Computed values

We ran PBEsol on rhombohedral Al2AsP (space group R3m, no. 160) (applied [0001]–[1-100] shear of +2.4%) and found that its lowest optical phonon at the zone centre (negative if imaginary) is 83.98 cm⁻¹. When a two-dimensional structure of Br2CuLi (+1% in-plane uniaxial strain perpendicular to the shortest lattice vector) is calculated with PBE, the mean distance to the nearest neighbour is 2.522 Å, the height between the outermost atoms is 2.775 Å, the shortest distance from Cu to its first shell of neighbours is 2.522 Å, the longest distance from Cu to its first shell of neighbours is 2.526 Å and the transverse strain in the plane is -0.039 %. When hexagonal C2HfSi (space group P63mc, no. 186) is calculated with PBEsol, the computed smallest direct gap is 1.003 eV. We ran PBE on monoclinic Ag3KSe2 (space group C2/m, no. 12) (+2.4% equibiaxial strain in (010), other strain components zero) (remark: doubtful) and found that its density of states within about 0.4 eV of the Fermi level is 0.051 states/eV per atom. When hexagonal MoO4W (space group P-6m2, no. 187) (+2% equibiaxial strain in (0001), other strain components zero) is calculated with LDA (VWN) (remark: doubtful: the gap is so narrow that the bands may be crossed or inverted), the computed band gap is 0.06 eV. We ran PBEsol on trigonal SSeTeZn3 (space group P3m1, no. 156) and found that its volume is 23.1 Å³ per atom. In experiments on HfPdSi (Pnma), a = 6.57, b = 3.874, c = 7.565 Å (diffraction, on the paper's own axes). When orthorhombic HfPdSi (space group Pnma, no. 62) (at a pressure of 10 GPa) is calculated with PBE, the lattice constant a is 6.473 Å, the lattice constant b is 3.819 Å, the lattice constant c is 7.488 Å, the density is 11.23 g/cm³ and the mean distance to the nearest neighbour is 2.531 Å. We ran PBEsol on Cd6S5Se (space group P-4m2) and found that its bulk modulus is 60 GPa. When tetragonal Pb2Pd (space group I4/mcm, no. 140) is calculated with RPBE, the density of states within about 0.2 eV of the Fermi level is 0.489 states/eV per atom. When wurtzite CSn (+0.75% isotropic strain within the (0001) plane) is calculated with PBEsol, the hole mass (harmonic mean over directions) is 0.246 m_e, the energy relative to the unstrained cell is 1.820 meV/atom and the mean in-plane stress, positive in tension is 2.398 GPa. When tetragonal B2NP (space group P-4m2, no. 115) is calculated with PBEsol, the lowest optical phonon at the zone centre (negative if imaginary) is 401.6 cm⁻¹. Measurements on NaVS2 (R3m) find a volume of 16.98 Å³/atom (diffraction). We ran PBEsol on O3-NaVS2 (space group R-3m) (remark: not the ground state) and found that its volume is 17.5 Å³ per atom. We ran PET-OMat-S (machine-learned potential) on a two-dimensional structure of MoSSe (biaxial strain ε∥ = +2%) (remark: without LO-TO splitting) and found that its top optical phonon is 423 cm⁻¹. We ran MACE-MPA-0+D3(BJ) (machine-learned potential) on trigonal HgTe2Zn (space group P3m1, no. 156) and found that its lowest optical phonon at the zone centre (negative if imaginary) is 30.13 cm⁻¹. When orthorhombic Al2Se4Sr (space group Cccm, no. 66) (lattice fixed to that of SrGa2Se4) is calculated with PBEsol (remark: doubtful), the hole mass (harmonic mean over directions) is 0.677 m_e. When tetragonal Co2Mn2N (space group P4/mmm, no. 123) (+2% equibiaxial strain in (110), other strain components zero) is calculated with PBEsol, the net moment is 1.36 μB per atom. When Ba2YInSe5 (Cmc21) is measured, the volume is 29.37 Å³/atom (153 K, diffraction). We ran PBEsol on Ba2YInSe5 (space group Cmc21) and found that its volume is 28.9 Å³ per atom. When V2PdNiSi2 (space group R3m) is calculated with PET-OMat-S (machine-learned potential), the bulk modulus is 141 GPa. When monoclinic CoIrMn2 (space group C2/m, no. 12) (at a pressure of 5 GPa) is calculated with LDA (remark: not the ground state), the net moment is 0.00 μB per atom. When Ba2CuWSe6 (space group I4/m) is calculated with PET-OMat-S (machine-learned potential), the volume is 26.6 Å³ per atom. We ran HSE06@PBE on monoclinic Mg3O8Zn5 (space group Pm, no. 6) and found that its computed smallest direct gap is 3.341 eV. We ran r²SCAN on Ga2ScAlO6 (space group R3) and found that its computed smallest direct gap is 4.799 eV. When simple cubic As is calculated with PBEsol, the density of states within about 0.2 eV of the Fermi level is 0.421 states/eV per atom and the mean Fermi velocity is 16.04 10⁵ m/s. When rhombohedral CdS2Sn (space group R3m, no. 160) (+1.5% uniaxial deformation along [1-100], cell otherwise fixed) is calculated with r²SCAN+rVV10, the mean electron mass is 0.44 electron masses. Measurements on unstrained Ru (P63/mmc) find a volume of 13.55 Å³/atom (diffraction). When Ru (-0.8% isotropic strain within the (10-10) plane) is calculated with PET-OMat-S (machine-learned potential), the volume is 13.6 Å³ per atom. We ran PBEsol on CrTiCN (space group Cm) (+2.4% shear strain between [001] and [010]) and found that its net moment is 0.00 μB per atom. When rhombohedral CHfNZr (space group R3m, no. 160) is calculated with PBEsol, the energy of formation is -1.53 eV per atom. We ran LDA on hexagonal AlBGaN3 (space group P63mc, no. 186) (remark: doubtful: it includes the strain energy of another functional's geometry) and found that its energy of formation is -0.24 eV per atom. As measured, unstrained Br3Cs2I3Sn (cubic, Fm-3m) has a band gap of 1.43 eV. We ran r²SCAN on orthorhombic Br3Cs2I3Sn (space group Fmm2, no. 42) (+2.4% equibiaxial strain in (100), other strain components zero) and found that its computed band gap is 0.95 eV. When La2FeAlO6 (space group P4/mmm) is calculated with PET-OMat-S (machine-learned potential), the lowest optical phonon at the zone centre (negative if imaginary) is 73.90 cm⁻¹. When orthorhombic Al4CuRh (space group Cmmm, no. 65) (at a pressure of 15 GPa) is calculated with SCAN, the density of states within about 0.2 eV of the Fermi level is 0.367 states/eV per atom. As measured, unstrained Li2BeSiO4 (Pc) has a volume of 8.88 Å³/atom (diffraction). When Li2BeSiO4 (space group Pc) (+0.75% uniaxial strain along [010]) is calculated with PBEsol, the volume is 8.9 Å³ per atom.